* monoclinic TaLi₅O₅ (C2/m): DFT (r2SCAN) (remark: doubtful) mean electron mass 0.95 electron masses
* monoclinic ordered CoNiGe₀.₅Si₁.₅ (Pm), +1.5% (001) biaxial strain: SevenNet-0 (machine-learned potential) volume 12.4 Å³ per atom
* monoclinic AlGa₅As₆ (Cm): PET-OMat-S (machine-learned potential) bulk modulus 60 GPa
* rhombohedral ordered Cd₀.₄Zn₀.₆S₀.₆Se₀.₄ (R3m), uniaxially strained by -1.5% along [0001]: MACE-MPA-0+D3(BJ) (machine-learned potential) volume 22.9 Å³ per atom
* tetragonal MoRe₂O₉ (P4/mmm): RPBE density of states within about 0.4 eV of the Fermi level 0.176 states/eV per atom
* rhombohedral AlGaO₃ (R32), uniaxially strained by +3.6% along [0001]: HSE06@PBE theoretical smallest direct gap 5.258 eV [experiment: AlGaO3 (alloy, R-3c): band gap = 6.45 eV (film, XPS energy-loss onset)]
* hcp Li (P6₃/mmc), uniaxially strained by +2% along [112̄0]: PET-MAD-S 1.6 (machine-learned potential) volume 21.4 Å³ per atom [experiment: unstrained Li (P63/mmc): volume = 21.34 Å³/atom (78 K, diffraction)]
* orthorhombic AlB₆N₇ (Fmm2): DFT (LDA) mean electron mass 0.53 electron masses
* CsLiCrO4 (F-43m): SevenNet-l3i5 (machine-learned potential) lowest optical phonon at the zone centre (negative if imaginary) -78.17 cm⁻¹
* trigonal Co₂OTe (P3m1): DFT (PBEsol) density of states within about 0.2 eV of the Fermi level 0.712 states/eV per atom, mean Fermi velocity 1.873 10⁵ m/s, spin polarisation near the Fermi level -29.18 %, largest spin moment on one atom 2.075 μB
* 4H-SiC (P63mc), started as P63mc: DFT (PBE) energy relative to the R3m structure -0.74 meV/atom
* HgGeNAs (P3m1): DFT (PBE) (remark: without LO-TO splitting) top optical phonon 628 cm⁻¹
* hexagonal SnCdCa (P6̄2m): DFT (r2SCAN) density of states within about 0.2 eV of the Fermi level 0.081 states/eV per atom
* Sn3GeSe4 (P4/mmm): DFT (PBEsol) volume 25.1 Å³ per atom
* tetragonal Ni₈CoFe₂Mn (P4/mmm): MEAM (force field) (remark: without LO-TO splitting) top optical phonon 302 cm⁻¹
* purple plague (AuAl2) (Fm-3m): DFT (PBEsol) density of states within about 0.2 eV of the Fermi level 0.307 states/eV per atom, mean Fermi velocity 10.87 10⁵ m/s
* monoclinic NbTaSe₃ (P2₁/m), +3% [010] uniaxial strain, lateral dimensions fixed: PET-OMAD-S (machine-learned potential) energy relative to the unstrained cell 6.796 meV/atom, uniaxial stress, positive in tension 3.684 GPa
* monoclinic Ge₂Bi₂Te₅ (Cm): DFT (PBE) energy of formation -0.11 eV per atom [experiment: Ge2Bi2Te5 (P-3m1): formation enthalpy = -210 kJ/mol, or -0.2418 eV/atom (powder, 298 K, EMF of concentration cells)]
* TiNb3Co8 (P-4m2): DFT (r2SCAN) density of states within about 0.4 eV of the Fermi level 1.367 states/eV per atom
* monoclinic Al₁₀Co₃PtRh (Pm), +0.75% (001) biaxial strain: DFT (PBEsol) longest distance from Co to its first shell of neighbours 2.696 Å, strain normal to the (001) plane -0.501 %
* tetragonal Zn₂NaGe₂ (I4/mmm): DFT (PBEsol) lattice constant a 4.173 Å, lattice constant c 10.71 Å, density 5.323 g/cm³, mean distance to the nearest neighbour 2.638 Å, shortest distance from Na to its first shell of neighbours 3.196 Å, longest distance from Na to its first shell of neighbours 3.395 Å
* phenacite-type Ge₃N₄, uniaxially strained by -0.75% along [11̄00]: DFT (PBEsol) theoretical smallest direct gap 2.170 eV
* trigonal ordered In₀.₂₅Al₀.₇₅N (P3m1), at 5 gigapascals: PBE+D3(BJ) hole mass (harmonic mean over directions) 0.739 m_e
* trigonal ordered Ga₀.₅Al₀.₅As (P3m1): DFT (PBEsol) theoretical smallest direct gap 0.815 eV